Calculations on Pt1 Te1 (R3̄m, No. 166) with DFT-LDA yield a density of states within about 0.2 eV of the Fermi level of 0.492 states/eV per atom and a mean Fermi velocity of 7.863 10⁵ m/s.

Calculations on B1 Hf6 Si1 Sn1 (P6̄, No. 174) with WC yield a density of states within about 0.2 eV of the Fermi level of 0.512 states/eV per atom.

Calculations on C1 N3 Ti4 (Cmmm, No. 65) (+1% (001) biaxial strain) with DFT (r2SCAN) yield a volume of 9.8 Å³/atom.

Calculations on As2 Fe1 O6 Ru1 (R3m, No. 160) with vdW-DF-C09 (remark: doubtful: it includes the strain energy of another functional's geometry) yield a formation energy of -1.15 eV/atom.

Calculations on Hg4 S3 Te1 (I4̄2m, No. 121) (-1.2% (001) biaxial strain) with DFT (PBEsol) yield a lattice constant a of 5.976 Å, a lattice constant c of 24.55 Å, a density of 7.774 g/cm³, a mean distance to the nearest neighbour of 2.579 Å, a shortest distance from Te to its first shell of neighbours of 2.753 Å and a longest distance from Te to its first shell of neighbours of 2.786 Å.

With MACE-MPA-0 (machine-learned potential), we obtain for Nb1 O2 (Pbca, No. 61) a volume of 11.3 Å³/atom. When Nb1 O2 (I41/a) is measured, the volume is 11.68 Å³/atom (diffraction).

With EAM (force field), we obtain for Fe2 Ni2 Pd3 Pt1 (Pmm2, No. 25) (+0.8% (001) biaxial strain) a volume of 13.1 Å³/atom.

With DFT (PBEsol), we obtain for GaAl3N4 (Pm) (+3.6% shear strain between [100] and [010]) a mean electron effective mass of 0.27 m_e.

With DFT (r2SCAN), we obtain for a 2D sheet of Pd1 Pt1 S4 (biaxially strained in plane by +1.5%) a theoretical band gap of 1.23 eV.

With DFT (PBE), we obtain for Ba1 Mg1 N1 Na2 O8 P1 (P3, No. 143) a lattice constant a of 5.207 Å, a lattice constant c of 7.300 Å, a density of 3.688 g/cm³, a mean distance to the nearest neighbour of 1.734 Å, a shortest distance from N to its first shell of neighbours of 1.322 Å and a longest distance from N to its first shell of neighbours of 1.434 Å.

Calculations on Ba1 Bi1 Li1 (P6̄2m, No. 189) (uniaxial [0001] strain of +2%) with r²SCAN+D3(BJ) yield a theoretical smallest direct gap of 0.969 eV.

With DFT (r2SCAN), we obtain for Y2SiGeO7 (Cm) (remark: doubtful) a hole mass (harmonic mean over directions) of 2.818 m_e.

With DFT (PBE), we obtain for SmFe2Zn (Pnma) a volume of 17.7 Å³/atom.

Calculations on K4LiInF8 (C2/m) with DFT (PBE) yield a mean distance from the In site to its 6 nearest neighbours of 2.088 Å.

Calculations on Cu2 Ni2 Rh1 (I4/mmm, No. 139) with DFT (PBE) (remark: doubtful: it includes the strain energy of another functional's geometry) yield a formation energy of 0.10 eV/atom.

Calculations on a 2D sheet of Hf4 S3 Se2 Te3 (biaxially strained in plane by +2%) with DFT (PBE) yield an ionization energy of 4.93 eV.

Calculations on Mo3 S8 W1 (Imm2, No. 44) with GFN1-xTB (tight binding) (remark: doubtful: it relaxed to a cell whose proportions differ from the given one's by over 8%) yield a bulk modulus of 56 GPa.

Calculations on Pt2 Si3 V1 (Pmc2₁, No. 26) with rev-vdW-DF2 yield a density of states within about 0.4 eV of the Fermi level of 0.335 states/eV per atom.

With DFT (r2SCAN), we obtain for Ge4 Ni2 Pd1 Pt1 (Pm, No. 6) (uniaxial [001] strain of -3%) a theoretical band gap of 0.00 eV.

With DFT-LDA, we obtain for MoTaSe4 (P-6m2) a density of states within about 0.2 eV of the Fermi level of 0.441 states/eV per atom.

With DFT (PBEsol), we obtain for NaCu3S2 (C2/m) a formation energy of -0.44 eV/atom.

With WC, we obtain for Ta2 Ti1 (Fd3̄m, No. 227) (constrained to the HfTa₂ lattice) a density of states within about 0.2 eV of the Fermi level of 1.947 states/eV per atom, a spin polarisation near the Fermi level of -32.93 % and a largest spin moment on one atom of 0.607 μB.

Calculations on Ba1 O6 Sr1 Ti2 (Amm2, No. 38) (+1% (001) biaxial strain) with DFT (PBEsol) yield a lattice constant a of 7.927 Å, a lattice constant b of 5.637 Å, a lattice constant c of 5.561 Å, a density of 5.569 g/cm³, a mean distance to the nearest neighbour of 2.070 Å and a shortest distance from Sr to its first shell of neighbours of 2.669 Å.

With DFT-LDA, we obtain for Cd4HgSe5 (P63mc) an energy relative to the P3m1 order with 20% unlike pairs of 0.164 meV/atom.

With DFT (PBE), we obtain for Ge3 Mo1 Si5 W3 (Cm, No. 8) (uniaxial [001] strain of -0.8%) a volume of 14.2 Å³/atom.

Calculations on Ag1 Li1 O1 (P4/mmm, No. 123) (under an applied pressure of 2.5 GPa) with DFT (PBEsol) yield a volume of 11.4 Å³/atom.

Calculations on Al2 Ga1 P3 (Imm2, No. 44) with GFN1-xTB (tight binding) yield a volume of 21.7 Å³/atom.

With revPBE, we obtain for Hf3 O8 Ti1 (P4̄3m, No. 215) a theoretical band gap of 3.47 eV.

With rigid-ion Morse (force field), we obtain for Mg1 O3 Si1 (R3c, No. 161) (uniaxial [11̄00] strain of -1.6%) a volume of 8.9 Å³/atom. In the lab, unstrained Mg1 O3 Si1 (Pbca) shows a volume of 10.41 Å³/atom (diffraction).

With HSEsol, we obtain for cubic perovskite PbTiO₃ (starting symmetry: Pmmm) a theoretical smallest direct gap of 2.701 eV.

With hybrid DFT (HSE06), we obtain for cubic perovskite KZnF₃ (uniaxial [001] strain of -2.4%) a theoretical smallest direct gap of 7.447 eV.

Calculations on TiSi (Fm-3m) with DFT (r2SCAN) yield a volume of 16.5 Å³/atom.